C4H12N14O2 (P21/c): theory against experiment

### Volume
| source | value | notes |
|---|---|---|
| r²SCAN+rVV10 | 8.67 Å³/atom | calculated |
| expt. | 9.15 Å³/atom | 293 K, diffraction |